Simulation summary

DFT-PBEsol predicts that the (100) surface of ordered SnS0.5Se0.5 (space group Pmn21, no. 31) (8.2-Å-thick slab) has a theoretical energy band gap of 0.9 eV.
PET-OMat-S (machine-learned potential) gives MgCo6Ge6 (space group P6/mmm, no. 191) an atomic volume of 13 Å³/atom. In the lab, it shows a volume of 13.27 Å³/atom (diffraction).